First-principles data

crystal, symmetry, case, theory, V/N [Å³ per atom], lab value
CuZn, R-3m, -, PBE+D4, 13, CuZn (Pm-3m): volume 12.77 Å³/atom (diffraction)
Zr3Mo3GaSn, R3, at 3 GPa, SevenNet-l3i5 (machine-learned potential), 18, -
rock-salt AlP, Fm-3m, -, r²SCAN, 16, -
Cr2Al3Si, Fd-3m, -, PBE, 14, -
TaNbN2, Pmm2, at 6 GPa, MACE-MPA-0 (machine-learned potential), 11, -
TaNb2AsO10, Pm, under uniaxial strain of -2% in the [010] direction, r²SCAN, 13, -
Co3Pd4Sn4, P3m1, -, PBEsol, 16, -
full-Heusler VFe2Si, -, -, SCAN, 11, volume 11.15 Å³/atom (diffraction)